DFT results

Formula & Space group & System & expt. & Method & Remark & Result \\
\hline
MgLaLuO4 & I4mm, tetragonal & - & - & DFT (PBEsol) & - & atomic volume 12.4 Å³/atom \\
hexagonal α-Al2S3 & - & +1% isotropic strain within the (0001) plane & - & DFT (PBE) & - & lowest optical phonon frequency at Γ (imaginary shown as negative) 58.17 cm⁻¹; mean clamped-ion dielectric constant 4.851 \\
Cd5SeTe4 & C2/m, monoclinic & - & - & DFT (PBE) & - & mass density 6.926 g/cm3; mean nearest-neighbour (NN) spacing 2.937 Å; cell length a 14.27 Å; cell length b 4.231 Å; lattice constant c 10.53 Å; β angle of the conventional unit cell 119.7 ° \\
IrCo & R-3m, rhombohedral & -2.25% isotropic strain within the (0001) plane & - & SevenNet-l3i5 (machine-learned potential) & not the ground state & ΔE vs. the undeformed cell 31.70 meV atom⁻¹; average in-plane normal stress (+ tensile, − compressive) -19.08 GPa \\
cubic perovskite NaMoO3 & - & - & - & PET-MAD-S 1.6 (machine-learned potential) & - & bulk modulus B_0 181 GPa \\
Ti3Co3GeSi2 & P-6, hexagonal & under uniaxial strain of +2.4% in the [1-100] direction, other dimensions fixed & - & DFT (PBE) & - & calculated band gap 0.00 eV \\
Mg4ZrSnO8 & P2/m, monoclinic & +1.5% isotropic strain within the (001) plane & - & HSE06@PBE & - & calculated smallest direct gap 5.123 eV \\
Li3FeN2 & Ibam, orthorhombic & [010] axis strained uniaxially by +1% & - & DFT (PBEsol) & - & maximum distance from N to its first-shell neighbors 2.149 Å; mean transverse strain ε_trans -0.070 % \\
B2PN & - & 2D form, uniaxial Δa/a_0 = +1.6%, with a the shortest lattice vector & - & DFT (PBEsol) & - & ionization potential 5.15 eV \\
Zr3Si3N8 & R-3m, rhombohedral & - & - & HSE06@PBE & - & calculated smallest direct gap 2.912 eV \\
RuCoSn8 & I-4c2 & - & - & rev-vdW-DF2 & - & atomic volume 23.1 Å³/atom \\
TiSi3O8 & C2/m, monoclinic & +1.5% isotropic strain within the (010) plane & - & SevenNet-0+D3(BJ) (machine-learned potential) & - & atomic volume 8.7 Å³/atom \\
Fe3PtNi8 & Pmmm, orthorhombic & -3% isotropic strain within the (001) plane & - & DFT (PBEsol) & - & cell length a 3.436 Å; cell length b 3.439 Å; lattice constant c 10.92 Å; mass density 10.71 g/cm3; mean nearest-neighbour (NN) spacing 2.431 Å; minimum first-shell distance around Pt 2.431 Å \\
H4MnO2Br2 & C2/m, monoclinic & [010] axis strained uniaxially by +2% & - & r2SCAN meta-GGA & not the ground state & magnetic moment per atom 0.56 Bohr magnetons per atom \\
Pt3CoGe2Si2 & Pm, monoclinic & - & - & DFT (PBEsol) & - & ΔH_f -0.59 eV atom⁻¹ \\
CaCNSb & R3m, rhombohedral & - & - & MACE-MPA-0 (machine-learned potential) & - & ΔH_f -0.26 eV atom⁻¹ \\
hexagonal MnFeP & - & - & MnFeP (Pnma): ordered moment 2.6 μB (for Mn) & SCAN & - & electronic density of states near the Fermi level (within about 0.2 eV) 0.290 states/eV per atom; spin polarisation near the Fermi level 11.57 %; maximum local spin moment 3.248 μB \\
rhombohedral LaOF & - & - & - & DFT (PBE) & - & ΔE relative to P4/nmm 3.91 meV atom⁻¹ \\
2H-SiC & P63mc & +1% uniaxial strain along [0001] & unstrained SiC (cubic, F-43m): smallest direct gap 6.0 eV (300 K) & HSE06@PBE & - & calculated smallest direct gap 5.110 eV \\
Ba2ScNbO6 & Pmm2, orthorhombic & - & - & DFT (PBE) & - & mass density 5.843 g/cm3; mean nearest-neighbour (NN) spacing 2.156 Å; cell length a 4.126 Å; cell length b 8.324 Å; lattice constant c 4.208 Å; avg. NN distance at the Nb site (6 neighbors) 2.041 Å \\
FeCu & R-3m, rhombohedral & - & FeCu (alloy, Fm-3m): saturation moment per atom 1.162 μB (0 K, saturation magnetization) & PW91 & - & magnetic moment per atom 1.16 Bohr magnetons per atom \\
CoNi2Ru & P3m1 & - & - & MACE-MPA-0 (machine-learned potential) & - & lowest optical phonon frequency at Γ (imaginary shown as negative) 105.2 cm⁻¹ \\
InGaAs2 & P3m1, trigonal & -0.75% isotropic strain within the (11-20) plane & - & DFT (PBEsol) & - & lowest optical phonon frequency at Γ (imaginary shown as negative) 41.93 cm⁻¹ \\
Al2AsSb & P-4m2 & on the lattice of Ga2AsSb & - & PBE+D3 & - & bulk modulus B_0 59 GPa \\